## SC16 aluminum arsenide
SCAN results
V/N: 21 Å3/atom
experiment: AlAs (F-43m): volume = 22.67 Å³/atom (diffraction)

## ordered Sc0.5Al0.5N in R-3m
HSEsol results
theoretical VBM–CBM gap: 1.9 eV